DFT results

Crystal  Symmetry  System  Functional  Remark  Result  experiment
CuGa intermetallic  P6/mmm  -  r2SCAN  -  calculated energy band gap 0.00 eV  -
Sn3O4 (tin oxide)  P21/c  -  HSE06  -  calculated smallest valence-to-conduction band separation at the same k-point 2.76 eV  -
TiN/HfO2/SiO2 heterostructure (t_HfO2 = 2.57 nm, t_SiO2 = 0.4 nm) whose cap, oxygen and contact planes respectively contain 2 Sc, 3 vacant site(s) and 4 vacant site(s)  -  -  Ours   (PBE)  -  gate-source threshold voltage 0.610 V; log10 gate leakage -7.58 A/cm²; number of channel carriers per unit area 1.48 10¹²/cm²; effective work function 4.81 eV; ideal work of adhesion 7.35 J/m²  -
Ba2RuH6 (barium ruthenium hydride)  Fm-3m  -  r2SCAN+rVV10  -  net magnetization 0.00 μ_B/atom  -
Si: silicon with 2 C added and 4 Si removed, in charge state −2, structure 4e43ba  -  -  Ours   (PBEsol)  -  relative energy (starting structure = 0) -0.44 eV  -
filled skutterudite PrFe4P12  -  (100)-oriented surface, ISPIN = 1  r2SCAN  -  γ_surf 1.41 J/m²  -
KLaCu4 intermetallic  P6/mmm  -  PBE  -  V/N 23.6 Å^3/atom  -
cubic BaZrO3  -  -  r2SCAN+rVV10  -  E_f -3.67 eV per atom  formation enthalpy -1780 kJ/mol, or -3.689 eV/atom (298 K, Barin's thermochemical tables)
WC/HfO2 (2.6 nm)/SiO2 (0.5 nm) with 2 C in the oxygen plane  -  -  PBEsol interface line-up with HSE06 oxide band edges  -  effective work function 4.47 eV  -
Li2Hf5(CN2)2N6  P-3m1  -  r2SCAN  -  E_f -1.33 eV per atom  -
TbPdAl  P-62m  -  r2SCAN  4f moments left out  net magnetization 0.00 μ_B/atom  -
LaRh6GaGe3  P-6m2  (20-21) surface  learned potential, on a structure that it relaxed and DFT didn't  -  MLIP adsorption energy E_ads of N at the MLIP-relaxed geometry -0.47 eV; MLIP adsorption energy E_ads of O at the MLIP-relaxed geometry -0.37 eV; E_ads(N) − E_ads(O) (MLIP relaxation and energies) -0.10 eV  -